Within DFT (PBEsol), Rb₄AgFeF₈ in #12 (remark: not the ground state) is found to have a length of lattice vector a of 14.48 Å, a lattice parameter b of 4.233 Å, a unit-cell parameter c of 8.798 Å, a D_calc of 4.257 g/cm^3, an average distance from each atom to its closest neighbor of 2.267 Å and a ∠(a, c) of the conventional cell of 107.9 degrees. Within r2SCAN meta-GGA, Sc₃InN₄ in #12 (at 6 GPa) is found to have a length of lattice vector a of 10.54 Å, a lattice parameter b of 3.197 Å, a unit-cell parameter c of 5.518 Å, a D_calc of 5.539 g/cm^3 and an average distance from each atom to its closest neighbor of 2.221 Å. Within DFT (PBEsol), CoZnTe₂ in #160 is found to have a length of lattice vector a of 4.138 Å, a unit-cell parameter c of 20.27 Å, a D_calc of 6.288 g/cm^3 and an average distance from each atom to its closest neighbor of 2.504 Å. RuCoCuAl₃ in #38 (-1.2% uniaxial deformation along [100]) was studied in DFT (PBE), where its length of lattice vector a equals 2.970 Å, its lattice parameter b equals 4.153 Å, its unit-cell parameter c equals 12.53 Å, its D_calc equals 6.542 g/cm^3, its average distance from each atom to its closest neighbor equals 2.520 Å and its minimum first-shell distance around Cu equals 2.554 Å. Experiment gives Eu2GeS4 (P21) a = 6.639, b = 6.674, c = 8.146 Å (single crystal, 298 K, single-crystal X-ray diffraction, on the paper's own axes). Within PBE+U, alpha-Eu₂GeS₄ is found to have a length of lattice vector a of 6.736 Å, a lattice parameter b of 6.888 Å, a unit-cell parameter c of 8.154 Å and a ∠(a, c) of the conventional cell of 107.9 degrees. Pt₃PdSi₄ in #26 was studied in DFT (PBEsol), where its length of lattice vector a equals 3.572 Å, its lattice parameter b equals 11.91 Å, its unit-cell parameter c equals 5.571 Å, its D_calc equals 11.27 g/cm^3, its average distance from each atom to its closest neighbor equals 2.424 Å and its minimum first-shell distance around Pd equals 2.432 Å. ScSiGeNbO8 in I-4m2 was studied in r2SCAN meta-GGA, where its length of lattice vector a equals 6.554 Å, its unit-cell parameter c equals 6.061 Å, its D_calc equals 4.676 g/cm^3 and its average distance from each atom to its closest neighbor equals 1.747 Å. In₂SeS in #164 was studied in PBE+D3(BJ), where its length of lattice vector a equals 3.958 Å, its unit-cell parameter c equals 16.45 Å, its D_calc equals 5.071 g/cm^3 and its average distance from each atom to its closest neighbor equals 2.597 Å. Ta2AsP in P-6m2 was studied in DFT (PBEsol), where its length of lattice vector a equals 3.325 Å, its unit-cell parameter c equals 6.790 Å, its D_calc equals 11.95 g/cm^3 and its average distance from each atom to its closest neighbor equals 2.540 Å. Within DFT (PBEsol), SrLa2SnO6 in P21/c (at 6 GPa) is found to have a length of lattice vector a of 8.796 Å, a lattice parameter b of 5.597 Å, a unit-cell parameter c of 5.939 Å, a D_calc of 6.589 g/cm^3, an average distance from each atom to its closest neighbor of 2.145 Å and a minimum first-shell distance around La of 2.211 Å. Fe₂GeSi in #4 (at 3 GPa) was studied in DFT (PBE), where its length of lattice vector a equals 4.542 Å, its lattice parameter b equals 4.541 Å, its unit-cell parameter c equals 4.550 Å, its D_calc equals 7.517 g/cm^3, its average distance from each atom to its closest neighbor equals 2.318 Å and its minimum first-shell distance around Fe equals 2.292 Å. Within DFT (PBE), Ru2CoAl3 in P-3m1 is found to have a length of lattice vector a of 4.185 Å, a unit-cell parameter c of 5.130 Å, a D_calc of 7.300 g/cm^3 and an average distance from each atom to its closest neighbor of 2.536 Å. Within r2SCAN meta-GGA, PtSi₃P₂ in #1 is found to have a length of lattice vector a of 4.867 Å, a lattice parameter b of 5.504 Å, a unit-cell parameter c of 8.104 Å, a D_calc of 5.508 g/cm^3 and an average distance from each atom to its closest neighbor of 2.289 Å. When InAs (P63mc) is measured, a = 4.274 Å (wurtzite). When InAs (phase not stated) is measured, the density is 5.67 g/cm³ (single crystal, 4 K). Within DFT (PBEsol), wurtzite InAs in P63mc is found to have a length of lattice vector a of 4.288 Å, a unit-cell parameter c of 7.048 Å, a D_calc of 5.615 g/cm^3, an average distance from each atom to its closest neighbor of 2.630 Å, a minimum first-shell distance around In of 2.630 Å and a distance from indium to the furthest atom in its first coordination sphere of 2.638 Å. When unstrained GeO2 (rutile, P42/mnm) is measured, the density is 6.28 g/cm³ (298 K). Within DFT (PBEsol), germanium dioxide (GeO₂) in #15 (-0.5% (001) biaxial strain) is found to have a length of lattice vector a of 9.137 Å, a lattice parameter b of 4.940 Å, a unit-cell parameter c of 9.051 Å, a D_calc of 3.725 g/cm^3, an average distance from each atom to its closest neighbor of 1.737 Å and a minimum first-shell distance around O of 1.722 Å. Fe₃Ni₃AlSb in #38 was studied in DFT (PBEsol), where its length of lattice vector a equals 4.120 Å, its lattice parameter b equals 5.122 Å, its unit-cell parameter c equals 9.098 Å, its D_calc equals 8.517 g/cm^3, its average distance from each atom to its closest neighbor equals 2.468 Å and its minimum first-shell distance around Al equals 2.525 Å. Experiment gives unstrained ZnO (P63mc) a = 3.25, c = 5.204 Å (bulk). Experiment gives unstrained ZnO (zincite, P63mc) a density of 5.61 g/cm³. wurtzite zinc oxide (+3% uniaxial deformation along [0001]) was studied in DFT (PBEsol), where its length of lattice vector a equals 3.200 Å, its unit-cell parameter c equals 5.374 Å, its D_calc equals 5.670 g/cm^3, its average distance from each atom to its closest neighbor equals 1.976 Å, its minimum first-shell distance around Zn equals 1.976 Å and its distance from zinc to the furthest atom in its first coordination sphere equals 1.986 Å. Sc₃InGa₂N₆ in #8 (-0.75% (001) biaxial strain) was studied in DFT (PBEsol), where its length of lattice vector a equals 16.00 Å, its lattice parameter b equals 3.126 Å, its unit-cell parameter c equals 5.444 Å, its D_calc equals 6.109 g/cm^3, its average distance from each atom to its closest neighbor equals 2.171 Å and its minimum first-shell distance around Ga equals 2.134 Å. Co₇Cu₃ in #38 (-2% uniaxial deformation along [010]) was studied in DFT (PBEsol), where its length of lattice vector a equals 4.024 Å, its lattice parameter b equals 2.405 Å, its unit-cell parameter c equals 21.81 Å, its D_calc equals 9.487 g/cm^3, its average distance from each atom to its closest neighbor equals 2.405 Å and its minimum first-shell distance around Co equals 2.405 Å. Within DFT (PBE), Pt3Se4Te2 in C2/m (at 1 GPa) is found to have a length of lattice vector a of 6.737 Å, a lattice parameter b of 11.66 Å, a unit-cell parameter c of 5.173 Å, a D_calc of 9.451 g/cm^3, an average distance from each atom to its closest neighbor of 2.581 Å and a minimum first-shell distance around Pt of 2.554 Å. Experimentally, NaHSeO4 (P21/c) has a = 5.295, b = 7.873 Å (diffraction structure determination, on the paper's own axes). sodium hydrogen selenate (NaHSeO₄) in #14 (+2.4% uniaxial deformation along [001]) was studied in r2SCAN meta-GGA, where its length of lattice vector a equals 5.247 Å, its lattice parameter b equals 7.831 Å, its unit-cell parameter c equals 9.505 Å, its D_calc equals 3.063 g/cm^3, its average distance from each atom to its closest neighbor equals 1.557 Å and its minimum first-shell distance around O equals 1.007 Å. W2Mo2Se3Te5 in Pm (+1.5% uniaxial strain along [010]) was studied in PBE+D3(BJ), where its length of lattice vector a equals 6.118 Å, its lattice parameter b equals 3.447 Å, its unit-cell parameter c equals 12.95 Å, its D_calc equals 8.731 g/cm^3, its average distance from each atom to its closest neighbor equals 2.658 Å and its minimum first-shell distance around Se equals 2.534 Å. Eu2Mn3O5 in Immm was studied in PBE+U, where its length of lattice vector a equals 3.442 Å, its lattice parameter b equals 4.238 Å and its unit-cell parameter c equals 19.23 Å. SnGeO₄ in #65 (+2% (001) biaxial strain) was studied in DFT (PBE), where its length of lattice vector a equals 6.658 Å, its lattice parameter b equals 6.778 Å, its unit-cell parameter c equals 3.048 Å, its D_calc equals 6.165 g/cm^3, its average distance from each atom to its closest neighbor equals 1.972 Å and its minimum first-shell distance around O equals 1.955 Å. Within DFT (PBE), HfZr₃N₄ in #123 (-1.2% (001) biaxial strain) is found to have a length of lattice vector a of 3.202 Å, a unit-cell parameter c of 9.207 Å, a D_calc of 8.940 g/cm^3, an average distance from each atom to its closest neighbor of 2.264 Å, a minimum first-shell distance around Hf of 2.264 Å and a distance from hafnium to the furthest atom in its first coordination sphere of 2.270 Å. Sc₂AlBiO₆ in #146 (+1% (0001) biaxial strain) was studied in DFT (PBEsol), where its length of lattice vector a equals 5.438 Å, its unit-cell parameter c equals 13.59 Å, its D_calc equals 6.038 g/cm^3, its average distance from each atom to its closest neighbor equals 2.018 Å, its minimum first-shell distance around Bi equals 2.321 Å and its distance from bismuth to the furthest atom in its first coordination sphere equals 2.470 Å. Co5Ge2Si3 in C2/m (+0.75% biaxial strain in the (001) plane) was studied in DFT (PBEsol), where its length of lattice vector a equals 12.83 Å, its lattice parameter b equals 3.887 Å, its unit-cell parameter c equals 4.777 Å, its D_calc equals 7.812 g/cm^3, its average distance from each atom to its closest neighbor equals 2.343 Å and its minimum first-shell distance around Ge equals 2.322 Å. Within DFT (PBE), Zn6CN2Te in Pmn21 is found to have a length of lattice vector a of 9.973 Å, a lattice parameter b of 6.111 Å, a unit-cell parameter c of 6.471 Å, a D_calc of 4.715 g/cm^3, an average distance from each atom to its closest neighbor of 1.979 Å and a minimum first-shell distance around Zn of 1.905 Å. Within PBE+U, Eu₂Ni₁₂SiP₆ in #174 is found to have a length of lattice vector a of 9.143 Å and a unit-cell parameter c of 3.708 Å. Experiment gives Bi2SeO5 (Aem2) a = 11.425, b = 16.244, c = 5.487 Å (293 K, diffraction, on the paper's own axes). Within PBE+D3(BJ), α-Bi₂SeO₅ (+1.6% (001) biaxial strain) is found to have a length of lattice vector a of 11.57 Å, a lattice parameter b of 16.68 Å, a unit-cell parameter c of 5.479 Å, a D_calc of 7.248 g/cm^3, an average distance from each atom to its closest neighbor of 1.955 Å and a minimum first-shell distance around Se of 1.711 Å. ScAlP₂ in #156 (at 1 GPa) was studied in DFT (PBE), where its length of lattice vector a equals 4.011 Å, its unit-cell parameter c equals 6.651 Å, its D_calc equals 2.399 g/cm^3, its average distance from each atom to its closest neighbor equals 2.419 Å, its minimum first-shell distance around Sc equals 2.501 Å and its distance from scandium to the furthest atom in its first coordination sphere equals 2.602 Å. Y₂ZnSe₄ in #156 (at 1.5 GPa) was studied in DFT (PBEsol), where its length of lattice vector a equals 4.507 Å, its unit-cell parameter c equals 11.93 Å, its D_calc equals 4.423 g/cm^3 and its average distance from each atom to its closest neighbor equals 2.549 Å.